Simulation summary

| compound | space group | case | theory | result | measured |
|---|---|---|---|---|---|
| monoclinic BaPb5O6 | C2/m, #12 | - | optB88-vdW | calculated smallest direct gap 1.060 eV | - |
| hexagonal CsFeI3 | P63/mmc, #194 | no spin | HSE | calculated smallest direct gap 3.276 eV | - |
| rhombohedral Ga7P6Sb | R3m, #160 | - | r²SCAN | calculated smallest direct gap 0.221 eV | - |
| cubic Ca2ScBiO6 | Fm-3m, #225 | - | HSE | calculated smallest direct gap 4.179 eV | - |
| tetragonal ordered InP0.875Sb0.125 | P-4m2, #115 | - | GGA-PBEsol | calculated smallest direct gap 0.248 eV | - |
| orthorhombic Se | C2221, #20 | -0.5% uniaxial strain along [100] | HSE06+D3(BJ) | calculated smallest direct gap 2.041 eV | unstrained Se (P3221): smallest direct gap 1.95 eV (at an unstated temperature) |
| dehydroxylated pyrophyllite (Al2Si4O11) | P-1 | - | v2-sregTM | calculated smallest direct gap 4.356 eV | - |
| cubic ordered Cd0.25Hg0.75S | P-43m, #215 | - | HSE | calculated smallest direct gap 0.803 eV | - |
| rhombohedral VS2H | R3m, #160 | on the lattice of TaS2H | HSE06+D3(BJ) | calculated smallest direct gap 1.628 eV; hole mass (harmonic mean over directions) 3.463 m_e | - |
| trigonal RbAlBiH | P3m1, #156 | - | r²SCAN | calculated smallest direct gap 1.007 eV | - |
| trigonal SiC | P3m1, #156 | +2.25% shear strain between [11-20] and [0001] | HSE | calculated smallest direct gap 3.827 eV; median energy of the optical transitions 8.878 eV; energy relative to the unstrained cell 2.814 meV/atom; shear stress 3.903 GPa | unstrained SiC (cubic, F-43m): smallest direct gap 6.0 eV (300 K) |
| KInSe2 | R-3m | - | PBEsol+D3(BJ) | calculated smallest direct gap 1.330 eV | KInSe2 (C2/c): optical gap 2.71 eV (at an unstated temperature, from a Tauc plot of absorption, on a film) |
| triclinic C10H16O5 | P1, #1 | at 2 GPa | HSE06+D3 | calculated smallest direct gap 7.461 eV | - |
| trigonal ScAl3S4F4 | P3m1, #156 | on the lattice of Al3GaS4F4 | HSEsol | calculated smallest direct gap 4.790 eV; hole mass (harmonic mean over directions) 2.814 m_e | - |
| trigonal In4Al2P5As | P3m1, #156 | on the lattice of In4Ga2P5As | GW (G0W0@r²SCAN) | calculated smallest direct gap 1.563 eV | - |
| monoclinic Bi2Si2O7 | C2/m, #12 | - | HSE | calculated smallest direct gap 3.569 eV; hole mass (harmonic mean over directions) 0.868 m_e | - |
| PbHgSe2 | Pnma | - | WC | calculated smallest direct gap 0.715 eV | - |
| monoclinic KBe2F5 | C2, #5 | - | HSE | calculated smallest direct gap 9.487 eV | - |
| trigonal KMgBiF6 | P312, #149 | at 3 GPa | SCAN0 | calculated smallest direct gap 6.855 eV | - |
| tetragonal BaAl2ZrO6 | P4/mmm, #123 | - | mBJ | calculated smallest direct gap 2.997 eV | - |
| trigonal ordered Sb2S1.5SeTe0.5 | P3m1, #156 | - | DFT-LDA | calculated smallest direct gap 0.362 eV | - |
| tetragonal Ba2Sc2O5 | P4/mmm, #123 | at 20 GPa | DD-r²SCANH | calculated smallest direct gap 3.732 eV | - |
| triclinic CsRbSb2O5 | P1, #1 | on the lattice of CsRbBi2O5 | WC | calculated smallest direct gap 2.982 eV | - |
| triclinic C18H10Cl2O2Se2 | P-1, #2 | at 1 GPa | HSE06+D3 | calculated smallest direct gap 1.827 eV | - |
| orthorhombic Al3BAs3Sb | Amm2, #38 | -3% uniaxial strain along [001], other dimensions held | r²SCANh | calculated smallest direct gap 1.480 eV | - |
| thortveitite-type Sc2Ge2O7 | C2/m | - | HSE | calculated smallest direct gap 6.412 eV; median energy of the optical transitions 11.17 eV | - |
| tetragonal Cu6TaVTe8 | P-4m2, #115 | - | HSE | calculated smallest direct gap 1.621 eV; hole mass (harmonic mean over directions) 0.421 m_e | - |
| gahnite (ZnAl2O4) | - | +4.5% shear strain between [001] and [110] | r²SCAN | calculated smallest direct gap 4.558 eV | - |
| KSbI4 | C2/m | +0.75% biaxial strain in the (100) plane | HSE06+D3 | calculated smallest direct gap 2.204 eV; energy relative to the unstrained cell 0.311 meV/atom; mean in-plane stress, positive in tension 0.158 GPa | - |
| monoclinic C9H3I2NO2S | C2/c, #15 | - | mTASK | calculated smallest direct gap 3.552 eV | - |
| monoclinic C10H8I2N2Pt | C2/c, #15 | - | DD-r²SCANH | calculated smallest direct gap 3.597 eV | - |
| monoclinic Sc2SSe2 | C2/m, #12 | - | GW (G0W0@r²SCAN) | calculated smallest direct gap 2.749 eV | - |